formula	symmetry	system	theory	calculated lowest direct band-gap energy E_dir [eV]	lab value
KCsS	P4/nmm, tetragonal	(100)-oriented surface, 12.6 Å thin film	r2SCAN+D3(BJ)	2.207	-
Au2SnF8	P-1, triclinic	-	HISS	3.798	-
Hg2MgTe3	Cc, monoclinic	(010)-oriented surface, 6.9 Å thin film	HSE06	1.866	-
InAl2Sb3	Cc	(010) surface, 6.7 Å film	HSE06	0.878	-
Cd5STe4	Imm2	-	HSE06	1.327	-
Ga3In3SeTe5	Cm, monoclinic	-	HSE06+D3	1.477	-
Ga3Al2P4Sb	R3m	(11-20) surface, 7.9 Å film	r2SCAN	1.534	-
MgGeN2	I-42d	(110) surface, 10.0 Å film	LDA	2.066	MgGeN2 (Pna21): band gap 4.28 eV (film, optical transmittance)